{"formula": "SnMoS₄", "sg": "P6̄m2, hexagonal", "xc": "HSE06", "computed direct band gap [eV]": 1.636}
{"formula": "cubic aluminium antimonide", "case": "biaxially strained by +4.5% in the (111) plane", "xc": "PBEsol", "computed direct band gap [eV]": 0.628, "observed": "AlSb (F-43m): smallest direct gap = 2.22 eV (single crystal, 300 K, p-type, electroreflectance)"}
{"formula": "GeSi3O8", "sg": "P3", "case": "-2.4% biaxial strain in the (0001) plane", "xc": "WC", "computed direct band gap [eV]": 4.900}
{"formula": "CsPbBr₂I", "sg": "Pmmm, orthorhombic", "xc": "LDA", "computed direct band gap [eV]": 2.404}
{"formula": "SrC₂N₂S₂", "sg": "C2/c, monoclinic", "case": "under biaxial strain of -3% in the (001) plane, other dimensions fixed", "xc": "HSE06@PBE", "computed direct band gap [eV]": 4.974}
{"formula": "ordered Zr₀.₂₅Ti₀.₇₅O₂", "sg": "Cm, monoclinic", "xc": "HSE06", "computed direct band gap [eV]": 4.531}
{"formula": "Ga2AlSbAs2", "sg": "Pm", "xc": "HSE06+D3(BJ)", "computed direct band gap [eV]": 1.021}
{"formula": "ordered Hf₀.₇₅Zr₀.₂₅Se₂", "case": "2D form", "xc": "HSE03", "computed direct band gap [eV]": 1.077}
{"formula": "SnHfO4", "sg": "P21/c", "xc": "PBE0@PBE", "computed direct band gap [eV]": 4.804}
{"formula": "ordered Mg₀.₂Zn₀.₈O", "sg": "I4̄m2, tetragonal", "case": "uniaxially strained by -2.25% along [001]", "xc": "r2SCAN", "computed direct band gap [eV]": 1.567, "observed": "Mg0.2Zn0.8O (alloy, Fm-3m): smallest direct gap = 4.73 eV (film, abstract says band gap)"}
{"formula": "MgZnGe₂O₆", "sg": "R3, rhombohedral", "case": "biaxially strained by +2% in the (0001) plane", "xc": "GW (G0W0 from PBE)", "computed direct band gap [eV]": 4.732}
{"formula": "ordered Sc₀.₈Ga₀.₂N", "sg": "R3m, rhombohedral", "xc": "SCAN", "computed direct band gap [eV]": 2.864}
{"formula": "BaCaTi2O6", "sg": "P4/mmm", "case": "+1.6% uniaxial strain along [110]", "xc": "r2SCAN", "computed direct band gap [eV]": 2.440}
{"formula": "trechmannite (AgAsS₂)", "case": "biaxially strained by +2% in the (0001) plane", "xc": "HSE06@PBE", "computed direct band gap [eV]": 2.117, "observed": "unstrained AgAsS2 (phase not stated): smallest direct gap = 2.14 eV (293 K, photoconductivity spectral maximum)"}
{"formula": "GeAsSe", "case": "2D form, uniaxial ΔL/L0 = +1% along the in-plane direction orthogonal to a shortest lattice vector", "xc": "PBE", "computed direct band gap [eV]": 1.751}
{"formula": "SnGe₂O₆", "sg": "C222, orthorhombic", "case": "fixed SnSi₂O₆ cell", "xc": "HSE06@PBE", "computed direct band gap [eV]": 4.598}